DFT results

cubic lead zirconate in No. 221 | DFT (PBE) | average volume per atom: 14.7 A^3/atom; vs expt.: PbZrO3 (Pbam): volume = 14.25 Å³/atom (300 K, diffraction)
Al2S3 in Cc, -4.5% biaxial strain in the (001) plane, other dimensions held | PBE0@PBE | calculated bandgap: 4.39 eV; vs expt.: unstrained Al2S3 (α, P61): band gap = 4.1 eV (300 K)